First-principles data

Within HSE, Ni2CuIn (Fm-3m, no. 225) is found to have a near-Fermi-level density of states (DOS, window half-width ≈ 0.2 eV) of 0.431 states/eV per atom and a Fermi-surface average of vF of 7.065 10⁵ m/s. Within GGA-PBEsol, ScZrPd6 (P4/mmm) is found to have a near-Fermi-level density of states (DOS, window half-width ≈ 0.2 eV) of 0.372 states/eV per atom, an arithmetic mean of the Voigt and Reuss shear moduli of 84.75 GPa, a polycrystalline Young's modulus (Hill) of 220.2 GPa, an elastic stiffness c11 of 313.0 GPa, an elastic stiffness c12 of 90.45 GPa and an elastic stiffness c13 of 144.1 GPa. SrPtGa (P-6m2) was studied in WC, where its near-Fermi-level density of states (DOS, window half-width ≈ 0.2 eV) equals 0.583 states/eV per atom and its Fermi-surface average of vF equals 5.552 10⁵ m/s. Within HSE, Hf3Co2Cu (P4/mmm) is found to have a near-Fermi-level density of states (DOS, window half-width ≈ 0.2 eV) of 0.658 states/eV per atom, an elastic stiffness c11 of 176.6 GPa, an elastic stiffness c12 of 201.5 GPa, an elastic stiffness c13 of 108.3 GPa, an elastic stiffness c33 of 257.7 GPa and an elastic stiffness c44 of 55.22 GPa. Within LDA (VWN), Mg4LaCd (P4/mmm, no. 123) is found to have a near-Fermi-level density of states (DOS, window half-width ≈ 0.2 eV) of 0.551 states/eV per atom. VSn2S3Se3 (R3, no. 146) was studied in LDA, where its near-Fermi-level density of states (DOS, window half-width ≈ 0.2 eV) equals 0.307 states/eV per atom. Within HSE, MgIr2Ga (P4/mmm, no. 123) (+0.75% equibiaxial strain in (100)) is found to have a near-Fermi-level density of states (DOS, window half-width ≈ 0.2 eV) of 0.208 states/eV per atom, a Fermi-surface average of vF of 11.18 10⁵ m/s, an energy relative to the unstrained structure of 1.982 meV per atom and an average in-plane normal stress (+ tensile, − compressive) of 2.985 GPa. Within WC, VPt3 (Pm-3m) (-1.5% uniaxial strain along [001]) is found to have a near-Fermi-level density of states (DOS, window half-width ≈ 0.2 eV) of 1.097 states/eV per atom, a spin polarisation near the Fermi level of 73.71 % and a max. atomic spin moment ms of 1.416 μB. When unstrained VPt3 (phase not stated) is measured, the ordered moment is 1 μB (for V, 1.7 K, atomically ordered). GaB2Sb3 (P3m1, no. 156) was studied in LDA, where its near-Fermi-level density of states (DOS, window half-width ≈ 0.2 eV) equals 0.111 states/eV per atom. Within BEEF-vdW, MgYPdGa (F-43m, no. 216) is found to have a near-Fermi-level density of states (DOS, window half-width ≈ 0.2 eV) of 0.512 states/eV per atom and a Fermi-surface average of vF of 6.172 10⁵ m/s. Within HSE, Pt6Zn2N (Fm-3m, no. 225) is found to have a near-Fermi-level density of states (DOS, window half-width ≈ 0.2 eV) of 0.472 states/eV per atom. HfTiSb (P4/nmm) was studied in HSE, where its near-Fermi-level density of states (DOS, window half-width ≈ 0.2 eV) equals 0.423 states/eV per atom. Within GGA-PBEsol, LaIr (P63/mmc, no. 194) is found to have a near-Fermi-level density of states (DOS, window half-width ≈ 0.2 eV) of 0.351 states/eV per atom and a Fermi-surface average of vF of 4.987 10⁵ m/s. Within GGA-PBEsol, ordered Hf0.5Zr0.5C (P4/mmm, no. 123) is found to have a near-Fermi-level density of states (DOS, window half-width ≈ 0.2 eV) of 0.142 states/eV per atom, an arithmetic mean of the Voigt and Reuss shear moduli of 180.2 GPa, a polycrystalline Young's modulus (Hill) of 434.3 GPa, an elastic stiffness c11 of 477.5 GPa, an elastic stiffness c12 of 150.9 GPa and an elastic stiffness c13 of 107.2 GPa. A15 V3Au (Pm-3n) (-2.4% biaxial strain in the (001) plane) was studied in r2SCAN+SOC (remark: doubtful: the average over energy may be far from the value at the Fermi level itself, and can even change the other way), where its near-Fermi-level density of states (DOS, window half-width ≈ 0.2 eV) equals 1.585 states/eV per atom. Within GGA-PBEsol, Zn2BC2 (I4/mmm, no. 139) is found to have a near-Fermi-level density of states (DOS, window half-width ≈ 0.2 eV) of 0.156 states/eV per atom, an arithmetic mean of the Voigt and Reuss shear moduli of 40.40 GPa, a polycrystalline Young's modulus (Hill) of 110.6 GPa, an elastic stiffness c11 of 211.8 GPa, an elastic stiffness c12 of 112.3 GPa and an elastic stiffness c13 of 54.56 GPa. Within GGA-PBEsol, NbTaCr (Imma, no. 74) is found to have a near-Fermi-level density of states (DOS, window half-width ≈ 0.2 eV) of 0.546 states/eV per atom, an arithmetic mean of the Voigt and Reuss shear moduli of 77.88 GPa, a polycrystalline Young's modulus (Hill) of 208.3 GPa, a νH of 0.337, a longitudinal acoustic velocity (polycrystalline average) of 5.310 km/s and a S-wave velocity of the polycrystalline material of 2.631 km/s. Within r²SCAN, W2Ru3Cu3 (Amm2, no. 38) is found to have a near-Fermi-level density of states (DOS, window half-width ≈ 0.2 eV) of 0.628 states/eV per atom. Mo3Rh2Co (P-6m2, no. 187) was studied in HSE, where its near-Fermi-level density of states (DOS, window half-width ≈ 0.2 eV) equals 0.746 states/eV per atom and its spin polarisation near the Fermi level equals -4.81 %. Sc2AgIn (P4/mmm, no. 123) (1 GPa) was studied in HSE, where its near-Fermi-level density of states (DOS, window half-width ≈ 0.2 eV) equals 0.425 states/eV per atom and its Fermi-surface average of vF equals 5.269 10⁵ m/s. Within optB86b-vdW, Rh3Ag2Sb (P-3m1) (-2.4% biaxial strain in the (0001) plane) is found to have a near-Fermi-level density of states (DOS, window half-width ≈ 0.2 eV) of 0.845 states/eV per atom. LaHfAs (P4/nmm, no. 129) was studied in r²SCAN, where its near-Fermi-level density of states (DOS, window half-width ≈ 0.2 eV) equals 0.682 states/eV per atom, its orientationally averaged unscreened plasma frequency equals 2.783 eV, its in-plane Drude plasma frequency equals 2.943 eV, its Drude plasma frequency for light polarized along c equals 2.430 eV, its ρ0λ averaged over transport directions equals 25.30 10⁻¹⁶ Ω m² and its basal-plane resistivity scaling figure of merit (ρ0λ) equals 23.75 10⁻¹⁶ Ω m². Within r²SCAN, Ge2Sn4SiC (Amm2) is found to have a near-Fermi-level density of states (DOS, window half-width ≈ 0.2 eV) of 0.154 states/eV per atom. Within TM, TiTaAu (P4/nmm, no. 129) is found to have a near-Fermi-level density of states (DOS, window half-width ≈ 0.2 eV) of 0.913 states/eV per atom. LaIr2B2N (I4/mmm) (+1.6% uniaxial strain along [001], other dimensions held) was studied in GGA-PBEsol, where its near-Fermi-level density of states (DOS, window half-width ≈ 0.2 eV) equals 0.204 states/eV per atom, its energy relative to the unstrained structure equals 3.662 meV per atom and its axial stress under uniaxial loading (tensile positive) equals 5.762 GPa. germanium selenide (GeSe) (I4/mmm, no. 139) (2 GPa) was studied in TM, where its near-Fermi-level density of states (DOS, window half-width ≈ 0.2 eV) equals 0.159 states/eV per atom and its Fermi-surface average of vF equals 6.070 10⁵ m/s. Mo2IrSi3 (P4/mmm, no. 123) was studied in r²SCAN, where its near-Fermi-level density of states (DOS, window half-width ≈ 0.2 eV) equals 0.582 states/eV per atom. dhcp palladium ([11-20] axis strained uniaxially by -1.6%) was studied in LAK, where its near-Fermi-level density of states (DOS, window half-width ≈ 0.2 eV) equals 2.233 states/eV per atom, its Fermi-surface average of vF equals 2.210 10⁵ m/s, its energy relative to the unstrained structure equals 0.510 meV per atom and its axial stress under uniaxial loading (tensile positive) equals -0.823 GPa. Within LDA, Ti3Ir2NiZn3 (P-62m, no. 189) (remark: doubtful: the average over energy may be far from the value at the Fermi level itself, and can even change the other way) is found to have a near-Fermi-level density of states (DOS, window half-width ≈ 0.2 eV) of 0.774 states/eV per atom. hcp aluminum was studied in BEEF-vdW, where its near-Fermi-level density of states (DOS, window half-width ≈ 0.2 eV) equals 0.412 states/eV per atom, its Fermi-surface average of vF equals 14.96 10⁵ m/s, its orientationally averaged unscreened plasma frequency equals 12.69 eV, its in-plane Drude plasma frequency equals 12.43 eV, its Drude plasma frequency for light polarized along c equals 13.18 eV and its ρ0λ averaged over transport directions equals 4.796 10⁻¹⁶ Ω m². In the lab, Al (Fm-3m) shows a plasma energy of 15.1 eV (Drude plasma energy), a plasma energy of 14.8 eV and a product of resistivity and mean free path of 7.6 10⁻¹⁶ Ω m² (single crystal, by Fuchs' model, residual resistivity against thickness). In the lab, Al (fcc, Fm-3m) shows a plasma energy of 14.75 eV (optical). Within GGA-PBEsol, VMnAl (I4mm) is found to have a near-Fermi-level density of states (DOS, window half-width ≈ 0.2 eV) of 0.920 states/eV per atom, a Fermi-surface average of vF of 2.292 10⁵ m/s, an arithmetic mean of the Voigt and Reuss shear moduli of 98.41 GPa, a polycrystalline Young's modulus (Hill) of 251.8 GPa, an elastic stiffness c11 of 340.4 GPa and an elastic stiffness c12 of 123.9 GPa. HgNi (Pm-3m, no. 221) (in the unit cell of AuNi) was studied in WC, where its near-Fermi-level density of states (DOS, window half-width ≈ 0.2 eV) equals 0.559 states/eV per atom, its Fermi-surface average of vF equals 5.920 10⁵ m/s and its max. atomic spin moment ms equals 0.000 μB.